Computed values

DFT (r2SCAN) predicts that SrNbO3 (space group #186) (external pressure of 15 GPa) has a lattice constant a of 5.484 Å, a lattice constant c of 4.857 Å, a density of 6.001 g/cm³, a mean distance to the nearest neighbour of 2.144 Å and a mean distance from the Nb site to its 6 nearest neighbours of 2.030 Å.
DFT (r2SCAN) predicts that WCo4NiSi9 (space group #160) (ε_[1-100] = -3.6%, uniaxial) has a lattice constant a of 3.696 Å, a lattice constant c of 47.37 Å, a density of 6.347 g/cm³, a mean distance to the nearest neighbour of 2.270 Å, a shortest distance from Ni to its first shell of neighbours of 2.302 Å and a longest distance from Ni to its first shell of neighbours of 2.481 Å.
DFT (r2SCAN) gives Mo2As3 (space group #12) a lattice constant a of 13.39 Å, a lattice constant b of 3.278 Å, a lattice constant c of 9.659 Å, a density of 7.940 g/cm³, a mean distance to the nearest neighbour of 2.508 Å and a β of the conventional cell of 124.7 °. In the lab, Mo2As3 (C2/m) shows b = 3.235, c = 9.643 Å (quoted from ICSD 43184, on the paper's own axes).
rVV10 predicts that C4H10O (space group #1) (external pressure of 3 GPa) has a lattice constant a of 4.807 Å, a lattice constant b of 5.083 Å, a lattice constant c of 8.235 Å, a density of 1.279 g/cm³, a mean distance to the nearest neighbour of 1.085 Å and a shortest distance from C to its first shell of neighbours of 1.094 Å. When C4H10O (P1) is measured, a = 5.101, b = 5.531, c = 9.032 Å (110 K, powder X-ray diffraction, on the paper's own axes).
DFT (r2SCAN) gives Pb4Zn2S3Se3 (space group C2/m) a lattice constant a of 21.32 Å, a lattice constant b of 3.957 Å, a lattice constant c of 7.488 Å, a density of 7.177 g/cm³, a mean distance to the nearest neighbour of 2.743 Å and a β of the conventional cell of 108.8 °.
DFT (r2SCAN) predicts that Zr2CrAg (space group #123) has a lattice constant a of 3.223 Å, a lattice constant c of 7.145 Å, a density of 7.658 g/cm³, a mean distance to the nearest neighbour of 2.828 Å, a shortest distance from Cr to its first shell of neighbours of 2.753 Å and a longest distance from Cr to its first shell of neighbours of 2.753 Å.
DFT (r2SCAN) predicts that ordered In0.5Ga0.5P0.5As0.5 (space group #8) (ε_[001] = +2%, uniaxial) has a lattice constant a of 13.55 Å, a lattice constant b of 4.064 Å, a lattice constant c of 7.221 Å, a density of 4.924 g/cm³, a mean distance to the nearest neighbour of 2.451 Å and a shortest distance from In to its first shell of neighbours of 2.521 Å.
DFT (r2SCAN) predicts that Cr5Ga2C3 (space group #166) (external pressure of 8 GPa) has a lattice constant a of 2.834 Å, a lattice constant c of 43.73 Å, a density of 7.132 g/cm³, a mean distance to the nearest neighbour of 2.071 Å, a shortest distance from C to its first shell of neighbours of 1.918 Å and a longest distance from C to its first shell of neighbours of 2.033 Å.
DFT (r2SCAN) gives FeAl12 (space group #204) a lattice constant a of 7.398 Å, a density of 3.113 g/cm³ and a mean distance to the nearest neighbour of 2.642 Å.
DFT (PBEsol) predicts that Al4N2AsSb (space group #156) (external pressure of 15 GPa) has a lattice constant a of 3.024 Å, a lattice constant c of 14.14 Å, a density of 4.934 g/cm³, a mean distance to the nearest neighbour of 2.102 Å, a shortest distance from N to its first shell of neighbours of 1.832 Å and a longest distance from N to its first shell of neighbours of 1.895 Å.
r2SCAN+rVV10 predicts that ordered Ti2Mo0.5W0.5SeTe5 (space group #8) has a lattice constant a of 13.88 Å, a lattice constant b of 10.91 Å, a lattice constant c of 6.286 Å, a density of 6.740 g/cm³, a mean distance to the nearest neighbour of 2.652 Å and a β of the conventional cell of 99.48 °.
DFT (r2SCAN) predicts that PbZn4Te5 (space group #166) (external pressure of 3 GPa) has a lattice constant a of 4.073 Å, a lattice constant c of 50.65 Å, a density of 7.575 g/cm³, a mean distance to the nearest neighbour of 2.857 Å, a shortest distance from Pb to its first shell of neighbours of 3.135 Å and a longest distance from Pb to its first shell of neighbours of 3.135 Å.